First-principles data

Q: What does DFT-LDA give for NiAs-type TiTe (at 3 gigapascals)?
A: The cell volume per atom is 19.7 Å3/atom.
In the lab, TiTe (P63/mmc) at ambient pressure shows a volume of 20.34 Å³/atom (diffraction).